DD-r2SCANH predicts that AsSBr (space group P-1) (at 6 GPa) has a theoretical Eg (direct) of 1.677 eV.
When PtGa2 (Fm-3m) is measured, the volume is 17.21 Å³/atom (diffraction). rVV10 gives fluorite-type PtGa2 an atomic volume of 19 Å3/atom.
In experiments on unstrained LaInO3 (Pnma), the volume is 13.97 Å³/atom (295 K, diffraction). HSE predicts that LaInO3 (space group P63/mmc) (+2.4% (0001) biaxial strain) has an atomic volume of 16 Å3/atom.
GGA-PBEsol predicts that K2BaSrI6 (space group R3) (biaxially strained by -1.5% in the (0001) plane, cell otherwise fixed) has a theoretical Eg (direct) of 4.147 eV.